We ran DFT-PBEsol on Fe4Al3Ge (P4/mmm) and found that its largest local magnetic moment (spin contribution) is 0.715 μB.
When a (010)-oriented surface of double perovskite La₂NiTiO₆ (8.3 Å film) is calculated with r2SCAN+rVV10, the largest local magnetic moment (spin contribution) is 1.655 μB.
We ran vdW-DF-cx on a sheet of MnSn2O2Cl2 (C2/m) (1 layer) (remark: not the ground state) and found that its largest local magnetic moment (spin contribution) is 4.532 μB.
When Cs₁₂Pt₆CP₁₁ (P1) is calculated with EV93, the largest local magnetic moment (spin contribution) is 0.151 μB.
We ran vdW-DF2 on Tl₂MnGeCl₆ (R3̄) (remark: not the ground state) and found that its largest local magnetic moment (spin contribution) is 4.363 μB.
When NiRhF6 (R-3) is calculated with MVS, the largest local magnetic moment (spin contribution) is 1.877 μB.
When Mn₂Cr₃AlSe₈ (R3̄m) is calculated with r2SCAN+rVV10, the largest local magnetic moment (spin contribution) is 4.355 μB.
When ordered VMoS₂Te₀.₅Se₁.₅ (Pm) is calculated with HSE06+D3(BJ), the largest local magnetic moment (spin contribution) is 1.231 μB.
When Au substituting for Ga in chalcopyrite AgGaSe2 (I-42d) (1 in 8) is calculated with DFT (LDA), the largest local magnetic moment (spin contribution) is 0.000 μB.
When a (112̄0)-oriented surface of KOsF₆ (potassium hexafluoroosmate(V)) (R3̄) (3.8 Å film) is calculated with DFT-HSE06, the largest local magnetic moment (spin contribution) is 1.507 μB.
When substitutional Sr on the Cs site (19-fold site) in hexagonal Cs₂NaGaF₆ (1 in 8) is calculated with DFT-HSE06 (remark: doubtful: two programs disagree under PBEsol), the largest local magnetic moment (spin contribution) is 0.223 μB.
We ran DFT-PBEsol on substitutional Mg on the Na site in CsNaPH (P3m1) (1 in 9) (remark: doubtful: the result may have an error that comes from the set-up or the analysis) and found that its largest local magnetic moment (spin contribution) is 0.093 μB.
When Ni substituting for In in a sheet of InGaTe2 (1 in 9) is calculated with DFT-HSE06, the largest local magnetic moment (spin contribution) is 1.347 μB.
When CaCr₂O₆ (C2/m) is calculated with PBEsol+SOC, the largest local magnetic moment (spin contribution) is 0.976 μB and the largest orbital moment magnitude on any atom is 0.020 μB.
We ran HSEsol on a (112̄0)-oriented surface of MgSc₂MnO₆ (R3̄) (7.9 Å film) and found that its largest local magnetic moment (spin contribution) is 2.733 μB.
When Pb2FeTaO6 (I4/m) is calculated with DFT-PBEsol (remark: not the ground state), the largest local magnetic moment (spin contribution) is 3.920 μB. Measurements on Pb2FeTaO6 (alloy, R3m) find an ordered moment of 3.08 μB (for Fe, 10 K, neutron powder diffraction).